According to r²SCAN+U, BaNiO₂ (Cmcm) has a thermal expansion at 300 K (a) of 17.0 ppm/K, a thermal expansion at 300 K (b) of 4.2 ppm/K and a thermal expansion at 300 K (c) of 24.0 ppm/K.

According to r2SCAN, B-Gd₂O₃ has a thermal expansion at 300 K (a) of 7.0 ppm/K, a thermal expansion at 300 K (b) of 10.7 ppm/K and a thermal expansion at 300 K (c) of 7.8 ppm/K. Experimentally, it has a linear thermal expansion coefficient of 10.5 10⁻⁶/K (monoclinic, mean) and a linear thermal expansion coefficient of 13.9 10⁻⁶/K (along c, 293 to 1173 K, high-temperature X-ray diffraction).

According to r2SCAN, Be₂Ge₂AsP₃ (C2) has a thermal expansion at 300 K (a) of 5.7 ppm/K, a thermal expansion at 300 K (b) of 5.1 ppm/K and a thermal expansion at 300 K (c) of 5.2 ppm/K.

According to r2SCAN, V₃S₄ (C2/m) has a thermal expansion at 300 K (a) of 11.0 ppm/K, a thermal expansion at 300 K (b) of 12.3 ppm/K and a thermal expansion at 300 K (c) of 9.8 ppm/K.

At the r2SCAN level, Co₃In₂S₂ (R3̄m) shows a thermal expansion at 300 K (a) of 10.5 ppm/K, a thermal expansion at 300 K (b) of 10.5 ppm/K and a thermal expansion at 300 K (c) of 24.0 ppm/K.

At the r2SCAN level, benitoite-type BaSi₄O₉ shows a thermal expansion at 300 K (a) of 5.2 ppm/K, a thermal expansion at 300 K (b) of 5.2 ppm/K and a thermal expansion at 300 K (c) of -1.4 ppm/K.

According to r2SCAN, 4H-ZnS (P6₃mc) has a thermal expansion at 300 K (a) of 7.4 ppm/K, a thermal expansion at 300 K (b) of 7.4 ppm/K and a thermal expansion at 300 K (c) of 6.9 ppm/K. Experiment gives ZnS (hexagonal, P63mc) a linear thermal expansion coefficient of 6.5 10⁻⁶/K (in the basal plane). Experiment gives ZnS (α (hexagonal), P63mc) a linear thermal expansion coefficient of 4.59 10⁻⁶/K (single crystal, along c).

According to r2SCAN, Ag2AlBS4 (I-4) has a thermal expansion at 300 K (a) of 18.1 ppm/K, a thermal expansion at 300 K (b) of 18.1 ppm/K and a thermal expansion at 300 K (c) of -12.9 ppm/K.